Task: estimate the r²SCAN result for BaCu₃Ni₂ (space group Cmcm, no. 63).
Answer: modulus of rigidity (G) 34 GPa and E-modulus 91 GPa

Task: estimate the derived from the RPA on formation and cohesion (on r2SCAN's orbitals) result for dolomite-type barium titanium borate.
Answer: RPA formation energy per O atom -5.03 eV

Task: estimate the PBEsol+DMFT at 600 K with U = 4.3 eV and a fixed double counting result for CCo₃Nb₃ (space group Fd3̄m, no. 227) (u: 4.3, double counting: fixed, bands: pbesol, kelvin: 600).
Answer: minimum of the magnetic-ion character at the VBM and at the CBM (DMFT, 0 if gapless or if the gap is set by a wide band) 0.00 %

Q: What does r²SCAN give for a (010)-oriented surface of KO₂Sb (space group C2/c, no. 15)?
A: The surface energy γ is 0.17 J/m².

Task: estimate the r²SCAN result for quadruple perovskite YCu3Fe4O12 (space group Im-3).
Answer: calculated density 5.98 g/cm³, formation energy ΔE_cp relative to the most competing phases 11 meV/atom, crystal binding energy relative to isolated atoms 5.01 eV atom⁻¹ and Fermi-level density of states 0.17 per eV per atom

Task: estimate the HSE06 result for Gd3AlO6 (space group Cmc21).
Answer: calculated band-gap energy 5.82 eV

Task: estimate the r²SCAN result for Fe₈GaTa₃ (space group P3m1, no. 156).
Answer: enthalpy of formation -0.07 eV atom⁻¹

Q: What does r2SCAN with spin-orbit coupling, self-consistent give for MgMnTi2O6 (space group R3)?
A: The self-consistent r2SCAN magnetocrystalline anisotropy constant K is -0.14 MJ/m³ and the E_MCA per magnetic atom (self-consistent r2SCAN+SOC) is -0.090 meV.

Q: What does r2SCAN+rVV10 give for InLaPd₂ (space group P6₃/mmc, no. 194)?
A: The modulus of rigidity (G) is 33 GPa and the E-modulus is 88 GPa.

Q: What does HSE06 give for CrO₄Pd (space group Cmmm, no. 65)?
A: The calculated band-gap energy is 1.47 eV.

Q: What does r²SCAN give for a (101̄4)-oriented surface of O₃TiV (space group R3̄, no. 148)?
A: The surface energy γ is 1.45 J/m².

Task: estimate the r²SCAN result for a (100)-oriented surface of calcium monotelluride (space group Pm3̄m, no. 221).
Answer: E_vac − E_VBM 5.80 eV

Q: What does r2SCAN+rVV10 give for O₂PbRb₂ (space group P1̄, no. 2)?
A: The calculated band-gap energy is 2.13 eV.

Task: estimate the r2SCAN+U result for Li2MnF5 (space group C2/c).
Answer: volume 10.5 Å³ per atom
Experiment gives Li2MnF5 (C2/c) a volume of 10.62 Å³/atom (diffraction).

Task: estimate the r2SCAN+U result for ZnFeSi2O6 (space group C2/c).
Answer: volume 11.3 Å³ per atom

Q: What does r2SCAN+rVV10 give for zinc-blende beryllium monosulfide?
A: The enthalpy of formation is -1.24 eV atom⁻¹.
As measured, it has a formation enthalpy of -55.8 kcal/mol (298 K).

Task: estimate the r²SCAN result for half-Heusler lithium zinc phosphide.
Answer: enthalpy of formation -0.66 eV atom⁻¹

Q: What does r²SCAN give for Fe₆Sn₆Zr (space group P6/mmm, no. 191)?
A: The net magnetization is 0.00 μ_B/atom.

Q: What does HSE06, with r2SCAN's spin-orbit correction give for Bi₃LaS₆ (space group P2₁/m, no. 11)?
A: The calculated absorber band gap in the cell is 1.35 eV.

Q: What does r²SCAN give for a (101̄7)-oriented surface of O3-NaO₂Sc?
A: The surface energy γ is 1.02 J/m².

Q: What does the RPA on formation and cohesion (on r2SCAN's orbitals) give for Ga2AlAsS3 (space group Cm)?
A: The E_f (RPA) is -0.85 eV atom⁻¹ and the RPA cohesive energy is 3.66 eV atom⁻¹.

Q: What does r2SCAN+DMFT at 600 K with a fixed double counting, paramagnetic give for HoSiTi (space group P4/nmm, no. 129) (remark: 4f levels left out; 4f moments left out)?
A: The PM-state E_gap (DMFT) is 0.0 eV, the correlation-induced mass enhancement calculated with DMFT is 1.19, the instantaneous on-site magnetic moment m_inst (DMFT) is 1.623 Bohr magnetons and the local magnetic moment at long times in dynamical mean-field theory is 0.27 Bohr magnetons.

Task: estimate the r²SCAN result for As₂HgO₆ (space group P3̄1m, no. 162).
Answer: volume 11.5 Å³ per atom
In the lab, As2HgO6 (P-31m) shows a volume of 11.28 Å³/atom (293 K, diffraction).

Task: estimate the HSE06 result for alpha-lithium boronitride.
Answer: calculated minimum vertical gap between the valence and conduction bands 5.23 eV